Simulation summary

We ran MACE-MPA-0 (machine-learned potential) on HfTiAu10Zn8 in #139 and found that its Hill-averaged shear modulus GH is 23.51 GPa, its Young's modulus E in the Hill approximation is 66.14 GPa, its ω_max(Γ) of the simulation cell is 170.0 cm^-1, its E_mix (ref. HfAu5Zn4 and TiAu5Zn4, both P4/mmm) is 0.953 meV per atom, its νH is 0.407 and its polycrystalline longitudinal sound velocity is 3.321 km/s.
We ran HSE06 on Zn2ZrF8 in #12 and found that its calculated VBM–CBM gap is 7.0 eV.
When indium-site magnesium (MgIn) in In2SbBi in #115 (1 out of 16) is calculated with LDA, the calculated HOMO-LUMO gap is 0.000 eV.
We ran MS1 on the (001) scheelite-type strontium chromate surface (6.1 Å thick layer) and found that its ionization energy is 7.2 eV.
When the (111) surface of Sc3Sn in Pm-3m (5.1 Å film) is calculated with PBEsol, the mean density of states in a window of roughly ±0.2 eV centred on EF is 1.569 states/eV per atom.
When a neutral O interstitial in Tl4ZrTe4 in C2/m (27-atom cell, from the pure elements) is calculated with r2SCAN+rVV10, the formation enthalpy is -2.1 eV.
We ran DD-r2SCANH on a neutral Al vacancy (site 1 of 2) in ScAl4N5 in I-4m2 (50-atom cell) (remark: doubtful) and found that its calculated largest Eg near the Fermi energy is 1.430 eV. As measured, Al0.8Sc0.2N (alloy, P63mc) has a band gap of 5.0 eV (film, absorption edge from spectroscopic ellipsometry).
When a neutral C vacancy in Cs2LiCoC6N6 in Fm-3m (32-atom cell) is calculated with PBEsol+SOC, the net spin magnetisation per cell is 2.001 Bohr magnetons, the largest atomic spin magnetic moment is 1.148 Bohr magnetons and the maximum absolute local orbital moment is 0.003 Bohr magnetons.
We ran CHGNet 0.3.0+D3(BJ) (machine-learned potential) on a freestanding sheet of ordered GaTe0.5S0.5 in #164 (4-layer) and found that its cleavage energy Ecl is 0.4 J m⁻².
When the (110) Ba3Zn2Ge4 surface in #12 (8.2 Å thick layer) is calculated with r2SCAN, the mean nearest-neighbour (NN) spacing is 2.714 Å, the film thickness t from the outermost nuclear positions is 6.891 Å and the shortest interatomic distance d_min is 2.377 Å.
We ran HSE06 on the (110) HfTi2V2N5 surface in #139 (6.3 Å thick layer) and found that its work function is 2.8 eV.
When Mg2TaPt3 in P4/mmm is calculated with MACE-MPA-0 (machine-learned potential), the bulk modulus B0 is 150 GPa.
We ran r2SCAN on nitrogen-site arsenic (AsN) (site 2 of 2) in orthorhombic beryllium silicon nitride (1 out of 32) (remark: doubtful: the cell isn't fully relaxed) and found that its calculated largest Eg near the Fermi energy is 4.327 eV and its calculated HOMO-LUMO gap is 4.327 eV.
We ran HISS on the (110) chalcopyrite CuBSe2 surface in #122 (3.7 Å thick layer) and found that its calculated Eg (direct) is 3.437 eV.
We ran WC on NaLiTeF6 in P312 and found that its V/N is 14 Å^3/atom.
We ran r2SCAN on a neutral nickel-site vacancy (VNi) in HfPdNiAl in #186 (32 atoms per supercell) and found that its average outward displacement of the defect's nearest neighbors is 0.011 Å and its maximum change in position of a host atom is 0.069 Å.